PBEsol gives La substituting for Hf in Hf3Zn3N (Fd-3m) (1 in 12) a substitution energy of 1.68 eV.

r2SCAN predicts that cubic MgYCu2 (No. 225) has a lattice constant a of 6.617 Å, a density of 5.508 g/cm³, a mean distance to the nearest neighbour of 2.865 Å and a shortest distance between two atoms of 2.865 Å.

optPBE-vdW gives the orthorhombic Ti3FeN (110) surface (No. 63) (11.4 Å slab) a density of states within about 0.2 eV of the Fermi level of 0.810 states/eV per atom.

PBEsol gives a neutral Sc vacancy (site 1 of 3) in Sc3ZrO6 (P21/m) (40-atom cell, from the pure elements) a formation energy of 3.69 eV.

Measurements on GeO2 (P42/mnm) find a volume of 9.21 Å³/atom (diffraction). rigid-ion Morse (force field) predicts that monoclinic GeO2 (No. 14) has a volume of 9.4 Å³ per atom.

HSE06 predicts that Al_B in rhombohedral Ca2IrB (No. 160) (substituted fraction x = 1/13) (remark: doubtful) has a substitution energy of -0.88 eV.

r2SCAN gives Vac_Zr[0] in trigonal Hf3Zr3NiBi2 (No. 157) (27-atom supercell) a density of states within about 0.4 eV of the Fermi level of 0.787 states/eV per atom.

vdW-DF2 gives the trigonal Mg2CdHgTe4 (11-20) surface (No. 156) (4.6 Å slab) (remark: doubtful: it includes the strain energy of another functional's geometry) a surface energy of 0.28 J/m².

HISS predicts that monoclinic Sr4SbBr5 (No. 12) has an electron effective mass of 0.46 electron masses.

OFR2 gives O_N (site 5 of 6) in trigonal HfZr4NbN6 (No. 156) (substituted fraction x = 1/18) a density of states within about 0.4 eV of the Fermi level of 0.349 states/eV per atom.

PBEsol predicts that the rhombohedral BaCa2Mg2Sn2 (10-11) surface (No. 166) (8.7 Å slab) has a computed band gap of 0.00 eV.

PET-OMat-S (machine-learned potential) predicts that S_Te[0] (site 2 of 3) in orthorhombic WMo3S2Te6 (No. 25) (pure-element reservoirs, 24-atom supercell) (remark: doubtful: it includes the strain energy of another functional's geometry) has a formation energy of -0.84 eV.